Computed values

Calculations on the (210) surface plane of Pd2Te (Pnma) with r2SCAN meta-GGA yield a surface energy σ of 0.5 J m-2.
Calculations on La2SrTe4 (I-42d) (temperature: 300, mass of: Te, mass: 19.0) with Boltzmann equation in r²SCAN, with Te's mass set to 19 yield a r2SCAN Boltzmann-transport lattice thermal conductivity κ_lat at room temperature, averaged over x, y and z, with the mass of one element artificially changed of 1.41 W/(m·K), a maximum directional κL at room temperature from the r2SCAN phonon Boltzmann transport equation with one element's mass modified of 1.43 W/(m·K), a lattice thermal conductivity along the least conductive direction at room temperature (BTE, r2SCAN, one element's atomic mass modified) of 1.36 W/(m·K), a lattice thermal conductivity anisotropy κ_max/κ_min at room temperature with one element's mass changed (BTE, r2SCAN) of 1.05, a direction-averaged κL at room temperature without isotope scattering (r2SCAN phonon BTE, modified atomic mass for one element) of 1.41 W/(m·K) and a mean relative phonon linewidth at room temperature (BTE, r2SCAN, one element's mass changed) of 3.14 %.
Calculations on the (011) surface plane of Mg7N6Si (Ibam) with r2SCAN meta-GGA yield a surface energy σ of 1.6 J m-2.
With r2SCAN meta-GGA, we obtain for As2CoLaNi (P4/nmm) a D_calc of 8.05 g/cm^3, an energy above the convex hull of competing phases of 39 meV/atom, a cohesive energy (E_coh) of 4.64 eV per atom and a density of states at the Fermi level of 0.50 per eV per atom.
With r²SCAN+rVV10, we obtain for Na2MnO3 (C2/m) a ΔEf of -2.0 eV per atom.
Calculations on NaInSe2 (R-3m) with G₀W₀@r²SCAN, with spin-orbit coupling where it matters, averaged at 300 K, over all directions yield an avg. mh* at the G0W0 level of 0.878 m0.
Calculations on LuWO4 (P2/c) with r²SCAN+U (remark: without LO-TO splitting) yield a highest-frequency Γ mode without LO–TO splitting of 822 cm⁻¹.
With Boltzmann transport with scattering in proportion to the density of states (r²SCAN's bands fitted to HSE06's, with spin-orbit coupling), we obtain for RhSbTe (P213) (temperature: 600, bands: hse06) an undoped Seebeck coefficient at 600 K (scattering rate proportional to the DOS) of 457 uV/K.
With Boltzmann equation in r²SCAN, we obtain for La2GdO3 (P-3m1) a fraction of the phonon thermal conductivity carried by interband tunneling at room temperature (r2SCAN BTE) of 0.48 % and a r2SCAN Boltzmann-equation mean phonon linewidth relative to frequency at room temperature of 0.36 %.
With r2SCAN meta-GGA, we obtain for the (103) surface plane of MgP2Sn (I-42d) a surface energy σ of 0.9 J m-2.
With r2SCAN meta-GGA, we obtain for Cu4ErGe2 (P42/mnm) (remark: 4f moments left out) a net magnetization of 0.0 μB/atom.
Calculations on SrY2Se4 (Pnma) with G₀W₀@r²SCAN (with r²SCAN's spin-orbit coupling added) yield a calculated minimum direct band gap (G0W0+SOC) of 2.78 eV and a calculated direct QP gap minus fundamental QP gap (G_0W_0, SOC included) of 0.00 eV.
With HSE06 hybrid DFT, we obtain for Ba4InO8Ta (Cmmm) a net magnetization of 0.0 μB/atom.
With r2SCAN meta-GGA, we obtain for AsNiZr2 (P21/m) a ΔEf of -0.9 eV per atom.
Calculations on Mg3S2Se (P-3m1) with DD-RSH-CAM with spin-orbit coupling yield a calculated Eg^dir − Eg (DD-RSH-CAM) of 0.87 eV.
Calculations on Ca3Mo2O7 (Cc) with r²SCAN+U yield a r2SCAN+U BTE phonon MFP at 50% thermal conductivity accumulation at room temperature of 41.5 nm and a four-phonon contribution to the total scattering rate of heat-carrying phonons at room temperature (BTE, r2SCAN+U) of 4.8 %.
Calculations on Au3Pd4 (R-3m) with r2SCAN meta-GGA (remark: the magnetic order is undecided) yield a maximum local magnetic moment of 0.43 Bohr magnetons, a magnetization of 0.14 T, a magnitude of the spin polarisation of the Fermi-level density of states of 66 % and an energy advantage of parallel spin alignment over the best alternative arrangement of 1 meV per magnetic atom.
Calculations on Ca2FeO6Pd (P21/c) with HSE06 hybrid DFT yield a ΔEf of -1.7 eV per atom.
Calculations on Br2GeSr3 (C2/m) (temperature: 300) with r2SCAN meta-GGA yield a largest eigenvalue of κ_lat (r2SCAN, phonon BTE, T = 300 K) of 0.64 W/(m·K), a mean κ_lat at room temperature with no phonon–isotope scattering (r2SCAN phonon BTE) of 0.54 W/(m·K), a four-phonon scattering rate of heat-carrying phonons normalized to their total rate at room temperature (Boltzmann equation, r2SCAN functional) of 26.0 %, a Λ at κ_cum/κL = 0.5 (r2SCAN phonon BTE, 300 K) of 5.4 nm, a κph,a (300 K, r2SCAN BTE) of 0.63 W/(m·K) and a lattice thermal conductivity along the b axis at room temperature (BTE, r2SCAN) of 0.51 W/(m·K).
When GeSbTi (P4/nmm) is measured, the volume is 18.76 Å³/atom (295 K, diffraction). With r2SCAN meta-GGA, we obtain for GeSbTi (P4/nmm) a volume of 19 Å^3/atom.
Calculations on Cd3CoFe8O16 (P-4m2) with r²SCAN+U yield a bulk modulus B of 173 GPa.
With r2SCAN meta-GGA, we obtain for SeTa2Te2 (P21/m) a net magnetization of 0.0 μB/atom.
With HSE06 with spin-orbit coupling where it matters, at 300 K, we obtain for Cs2PSe5 (P-1) a hole density-of-states effective mass (HSE06) of 3.89 m0 and a conduction-band DOS effective mass from HSE06 of 1.74 m0.
Calculations on AgRb2S4Ta (Fddd) with r²SCAN+rVV10 yield a modulus of rigidity of 10 GPa and a Young's modulus (Y) of 25 GPa.